DFT results

According to r2SCAN+D4, β-MgAgSb has a volume of 22.1 Å³/atom. As measured, MgAgSb (I-4c2) has a volume of 22.27 Å³/atom (diffraction).
According to PBE+D3, NaCl-type rubidium chloride has a volume of 38.4 Å³/atom. In experiments on it, the volume is 35.63 Å³/atom (diffraction).